r2SCAN+rVV10 predicts that Cs3Er2NpS6 [C2/m] has a cell volume per atom of 29 Å³ per atom.

r2SCAN+rVV10 predicts that hydromagnesite (Mg5(CO3)4(OH)2·4H2O) has a cell volume per atom of 9 Å³ per atom. In the lab, it shows a volume of 9.33 Å³/atom (diffraction).

r2SCAN predicts that trigonal AgHfB [No. 164] has a cell volume per atom of 15 Å³ per atom.

r2SCAN gives orthorhombic SnCrAuSe3 [No. 63] a cell volume per atom of 23 Å³ per atom.

r2SCAN+U predicts that KAg2PuCl6 [R-3] has a cell volume per atom of 29 Å³ per atom.

r2SCAN gives orthorhombic ordered Sr0.375Ca0.625 [No. 65] a cell volume per atom of 48 Å³ per atom.

r2SCAN+rVV10 gives hexagonal AlSr3Na3Sb4 [No. 186] a cell volume per atom of 32 Å³ per atom.

r2SCAN gives AuCu3-type Pb3Pu a cell volume per atom of 29 Å³ per atom. When Pb3Pu (Pm-3m) is measured, the volume is 27.79 Å³/atom (diffraction).

r2SCAN+rVV10 gives monoclinic BiAg2SbTe4 [No. 10] a cell volume per atom of 28 Å³ per atom.

r2SCAN gives tetragonal AlNi4Y2Ge3 [No. 115] a cell volume per atom of 16 Å³ per atom.

r2SCAN predicts that rhombohedral Ag3LiCs2F12 [No. 148] has a cell volume per atom of 17 Å³ per atom.

r2SCAN gives hexagonal SnGa2Au2 [No. 194] a cell volume per atom of 20 Å³ per atom.